Simulation summary

| compound | symmetry | case | method | remark | result | measured |
|---|---|---|---|---|---|---|
| Hg₂Pb₄S₃Se₃ | C2/m | - | DFT-r2SCAN | - | formation energy from the elements -0.47 eV per atom | - |
| Nb₂C | Pnnm | - | DFT-PBEsol | - | mean atomic volume 13.7 Å3/atom | - |
| HfZrPd2 | Pmmm | on the lattice of HfZrAu2 | DFT-PBEsol | - | intrinsic resistivity at 300 K 27.1 μΩ·cm | - |
| ZrHfBa₂O₆ | P4/mmm | -0.8% (001) biaxial strain | DFT-HSE06 | - | calculated VBM–CBM gap 4.85 eV | - |
| Pt₂VTa | P4/mmm | - | DFT-r2SCAN | - | a 2.736 Å; unit-cell edge length c 4.026 Å; mass density 17.14 g/cc; average nearest-neighbor distance 2.736 Å; mean interatomic distance between vanadium and its 12 nearest neighbouring atoms 2.773 Å; mean interatomic distance between tantalum and its 12 nearest neighbouring atoms 2.773 Å | - |
| CO₂ | Ibam | - | DFT-PBEsol | - | formation energy from the elements -0.82 eV per atom | - |
| Al₂CuNiPt₂ | R3m | - | DFT-PBEsol | - | calculated VBM–CBM gap 0.00 eV | - |
| NiAs-type AlAs | P6₃/mmc | -2.4% (0001) biaxial strain | DFT-r2SCAN | - | mean atomic volume 17.5 Å3/atom | unstrained AlAs (F-43m): volume 22.67 Å³/atom (diffraction) |
| Sr₅BaSSe₃Te₂ | Cm | - | DFT-r2SCAN | - | calculated VBM–CBM gap 2.23 eV | - |
| KMg2Cd2P3 | R-3m | on the lattice of KMg2Cd2As3 | DFT-PBEsol | - | lowest zone-center optical phonon frequency (negative if imaginary) 47.13 cm^-1 | - |
| Cu2Te2S | C2/m | -1.5% biaxial strain in the (001) plane | DFT-PBEsol | without LO-TO splitting | highest optical phonon frequency at Γ 316 cm^-1 | - |
| GaScCa | P4/nmm | - | DFT-r2SCAN | - | DOS within ~0.2 eV of E_F 0.346 states/eV per atom | - |